- CoAlB2O6 (space group P2/c): DD-r2SCANH computed band-gap energy 4.50 eV
- Cs4Si4Te3Se7 (space group Cc): HSE06 hybrid DFT computed band-gap energy 2.94 eV
- InRu2P (space group Pmmn): r2SCAN meta-GGA computed band-gap energy 0.00 eV
- ZnMgSrP2 (space group P3m1): HSE06 hybrid DFT computed band-gap energy 1.82 eV
- Gd2RhIrB4 (space group P21/m): r2SCAN+rVV10 computed band-gap energy 0.00 eV
- CuPt-ordered GaAlAs2 (space group R3m): HSE06 hybrid DFT computed band-gap energy 1.72 eV
- lithium tungstate (space group P2/c): HSE06 hybrid DFT computed band-gap energy 4.87 eV [experiment: Li2WO4 (R-3): optical gap 3.5 eV (indirect allowed Tauc fit, UV-Vis Kubelka-Munk Tauc plot)]
- sodium metavanadate (space group R3c): DD-RSH-CAM computed band-gap energy 4.44 eV [experiment: NaVO3 (C2/c): band gap 3.1 eV (powder, 295 K, diffuse reflectance)]
- NbZr4N7 (space group C2/m): HSE06 hybrid DFT computed band-gap energy 0.56 eV
- CaO2 (space group I4/mmm): HSE06 hybrid DFT computed band-gap energy 5.00 eV
- perovskite-type InSc3B: r2SCAN meta-GGA computed band-gap energy 0.00 eV
- Bi3LuO6 (space group P2/c): HSE06 hybrid DFT computed band-gap energy 2.11 eV
- Cu2AuVSe4 (space group P-3m1): r2SCAN meta-GGA computed band-gap energy 0.00 eV
- indium tantalate (space group I4_1md): DD-r2SCANH with spin-orbit coupling computed band-gap energy 5.20 eV
- SrAl2O7B2 (space group P-6): HSE06 hybrid DFT computed band-gap energy 6.34 eV
- Zn4HgSi5As10 (space group I-4): r2SCANh computed band-gap energy 1.87 eV
- CrV4C4 (space group I4/m): r2SCAN meta-GGA computed band-gap energy 0.00 eV
- cinnabar-type HgSe (space group P3121): HSE06 hybrid DFT computed band-gap energy 1.47 eV [experiment: HgSe (F-43m): band gap 0.0 eV (zero-gap material)]
- Zr4InN3 (space group P6_3/mmc): r2SCAN meta-GGA computed band-gap energy 0.00 eV
- PtTe (space group P6_3/mmc): DFT (PBEsol) computed band-gap energy 0.00 eV [experiment: PtTe (orthorhombic): band gap 0 eV (a metal, no gap)]
- Al2Zr3SiN (space group Fd-3m): r2SCAN meta-GGA computed band-gap energy 0.00 eV
- K2CsP (space group P-3m1): HSE06 hybrid DFT computed band-gap energy 0.88 eV
- Bi2Sr3S5F2 (space group Imm2): HSE06 hybrid DFT computed band-gap energy 1.21 eV
- RuGaAl (space group I4mm): r2SCAN meta-GGA computed band-gap energy 0.00 eV
- CaCo2O4 (space group Fd-3m): HSE06 hybrid DFT computed band-gap energy 4.16 eV
- ordered Mg0.75Hg0.25Po (space group I-42m): HSE06 hybrid DFT computed band-gap energy 1.03 eV
- Bi2PbO4 (space group R-3m): HSE06+D3 computed band-gap energy 2.80 eV
- Cs(OF2)(PF6) (space group P-1): HSE06 hybrid DFT computed band-gap energy 6.12 eV
- zinc orthotellurate (space group R-3): r2SCAN meta-GGA computed band-gap energy 2.12 eV
- W2SmCsO8 (space group C2/c): HSE06 hybrid DFT (remark: 4f levels left out) computed band-gap energy 5.08 eV
- WLiSbO6 (space group Pbcn): r2SCAN meta-GGA computed band-gap energy 2.17 eV
- SnCaTe2 (space group P4/nmm): DD-r2SCANH with spin-orbit coupling computed band-gap energy 0.69 eV